Q: What does DFT (LDA) give for cubic NiPtSi [F-43m]?
A: The enthalpy of formation is -0.22 eV per atom.

Task: estimate the PBE+D3(BJ) result for hexagonal MoReTe4 [P-6m2].
Answer: enthalpy of formation -0.03 eV per atom

Task: estimate the PBE+U result for Ba2GdRuO6 [C2/m].
Answer: enthalpy of formation -2.86 eV per atom

Q: What does PET-OMat-S (machine-learned potential) give for WFe2Al [I4/mmm] (remark: doubtful)?
A: The enthalpy of formation is -0.22 eV per atom.

Q: What does DFT-PBEsol give for rhombohedral Ni5Pt2 [R-3m] (moments aligned ferromagnetically)?
A: The enthalpy of formation is 0.03 eV per atom.

Task: estimate the DFT-PBE result for monoclinic MoNbSe4 [P21/m] (remark: doubtful: it includes the strain energy of another functional's geometry).
Answer: enthalpy of formation -0.66 eV per atom

Q: What does DFT-r2SCAN give for tetragonal O6Pb2ScTa [P4/mmm]?
A: The enthalpy of formation is -2.58 eV per atom.

Task: estimate the DFT-r2SCAN result for tetragonal Cr2FeNRu [P4/mmm].
Answer: enthalpy of formation 0.10 eV per atom

Q: What does DFT-PBEsol give for trigonal CoRu2 [P-3m1]?
A: The enthalpy of formation is 0.19 eV per atom.

Q: What does DFT-PBE give for orthorhombic Er2Fe3Ge5 [Ibam]?
A: The enthalpy of formation is -0.47 eV per atom.

Q: What does PET-OMAD-S (machine-learned potential) give for orthorhombic AsIn4N3 [Pmm2]?
A: The enthalpy of formation is 0.06 eV per atom.

Q: What does SCAN give for NbVN2 [Pmm2]?
A: The enthalpy of formation is -1.22 eV per atom.

Q: What does DFT-r2SCAN give for tetragonal O6Pb2SnZr [I4/m]?
A: The enthalpy of formation is -2.20 eV per atom.

Task: estimate the PET-OMAD-S (machine-learned potential) result for BAs [P63/mmc].
Answer: enthalpy of formation 0.94 eV per atom

Q: What does optB88-vdW give for tetragonal Si3Zr5 [I4/mcm] (remark: doubtful: it includes the strain energy of another functional's geometry)?
A: The enthalpy of formation is -0.75 eV per atom.
Measurements on Si3Zr5 (P63/mcm) find a formation enthalpy of -613 kJ/mol.

Task: estimate the SevenNet-0 (machine-learned potential) result for HgZnSn2O6 [R3].
Answer: enthalpy of formation -1.31 eV per atom

Q: What does DFT-PBE give for orthorhombic CdCrGe [Pnma]?
A: The enthalpy of formation is 0.22 eV per atom.

Q: What does PET-OMat-S (machine-learned potential) give for tetragonal AuNi2Pd [I-4m2]?
A: The enthalpy of formation is 0.05 eV per atom.

Task: estimate the DFT-PBEsol result for Fe2Co3Ag3 [P4mm] (remark: doubtful: it includes the strain energy of another functional's geometry).
Answer: enthalpy of formation 0.27 eV per atom

Q: What does MACE-MPA-0 (machine-learned potential) give for tetragonal O6SrTi3 [P4/mmm]?
A: The enthalpy of formation is -2.83 eV per atom.

Q: What does DFT-r2SCAN give for NbTiN [Pmn21] (remark: doubtful: it includes the strain energy of another functional's geometry)?
A: The enthalpy of formation is -1.29 eV per atom.

Task: estimate the PBE+U result for AgMnVO5 [Pmn21].
Answer: enthalpy of formation -1.66 eV per atom

Task: estimate the PET-OMAD-S (machine-learned potential) result for rhombohedral AlAs2In4Sb3 [R3m].
Answer: enthalpy of formation -0.12 eV per atom

Task: estimate the DFT-PBEsol result for Bi2WO6 [Aea2].
Answer: enthalpy of formation -1.79 eV per atom
Experiment gives Bi2WO6 (Pca21) a formation enthalpy of -1441 kJ/mol, or -1.659 eV/atom (oxide-melt solution calorimetry).

Task: estimate the DFT (LDA) result for cubic Cs2F6Si [Fm-3m].
Answer: enthalpy of formation -3.39 eV per atom
As measured, it has a formation enthalpy of -2801 kJ/mol (298 K).

Task: estimate the PW91 result for cubic As4Mg3Pt3 [P-43m] (remark: doubtful: it includes the strain energy of another functional's geometry).
Answer: enthalpy of formation -0.31 eV per atom

Q: What does DFT-PBE give for rhombohedral LaO6Sb2Sc [R3m]?
A: The enthalpy of formation is -2.36 eV per atom.

Task: estimate the DFT-PBEsol result for monoclinic HfO4Si [P2].
Answer: enthalpy of formation -3.03 eV per atom
When HfO4Si (I41/amd) is measured, the formation enthalpy is -2050 kJ/mol (powder, 298 K, drop solution calorimetry).

Task: estimate the DFT (LDA) result for cubic Ag3Li4NaS4 [P-43m].
Answer: enthalpy of formation -0.86 eV per atom

Task: estimate the DFT (LDA) result for rhombohedral HfSe6TiZr [R3] (remark: doubtful: it includes the strain energy of another functional's geometry).
Answer: enthalpy of formation -1.26 eV per atom

Task: estimate the LAK result for cubic NiSb [F-43m] (remark: doubtful: it includes the strain energy of another functional's geometry).
Answer: enthalpy of formation 0.24 eV per atom
Measurements on NiSb (P63/mmc) find a formation enthalpy of -70.6 kJ/mol, or -0.366 eV per atom (give or take 0.019, at 298 K, by direct synthesis calorimetry).

Q: What does DFT-PBE give for pyrochlore Bi2Sn2O7 [Fd-3m] (remark: doubtful: it includes the strain energy of another functional's geometry)?
A: The enthalpy of formation is -1.25 eV per atom.